Computed values

According to r2SCAN, Ru7B3 (P63mc) has a bulk modulus K of 313 GPa.
According to r²SCAN+U, MnO (Pca21) has a bulk modulus K of 109 GPa. Experimentally, MnO (Fm-3m) has a bulk modulus of 144 GPa (powder, high-pressure X-ray diffraction).
According to r²SCAN+U, Mn4 O7 (P-1) has a bulk modulus K of 146 GPa.
According to r²SCAN+rVV10, LiInI4 (P21/c) has a bulk modulus K of 12 GPa.
At the r2SCAN level, wurtzite beryllium selenide (P63mc) shows a bulk modulus K of 79 GPa. In experiments on BeSe (zinc blende (B3), F-43m), the bulk modulus is 92.2 GPa (powder, 300 K).
According to r2SCAN, MgThN2 (Pnma) has a bulk modulus K of 157 GPa.
According to r²SCAN+U, Al2W3O12 (Pbcn) has a bulk modulus K of 53 GPa.
At the r2SCAN level, Ca1 Mn1 P2 Zn1 (P3m1) shows a bulk modulus K of 69 GPa.
According to r2SCAN, Ag2 Cd1 Se4 Sn1 (P-42m) has a bulk modulus K of 50 GPa.
At the r2SCAN level, Ga1 Li1 Mg6 O8 (P4/mmm) shows a bulk modulus K of 163 GPa.
At the r2SCAN level, Al1 B4 Ti1 (Immm) shows a bulk modulus K of 225 GPa.
According to r²SCAN+rVV10, As1 Cl1 Te1 (R3m) has a bulk modulus K of 31 GPa.
At the r2SCAN level, CaSiO3 (monocalcium silicate) (C2/c) shows a bulk modulus K of 80 GPa. Experiment gives it a bulk modulus of 86 GPa (single crystal, single-crystal X-ray diffraction in a diamond-anvil cell to 9.94 GPa).
According to r2SCAN, Ca3AlAs3 (Pnma) has a bulk modulus K of 50 GPa.
According to r2SCAN, Au3 La4 Ni1 (Pmm2) has a bulk modulus K of 67 GPa.
At the r2SCAN level, I1 N1 Si1 (Pca21) shows a bulk modulus K of 40 GPa.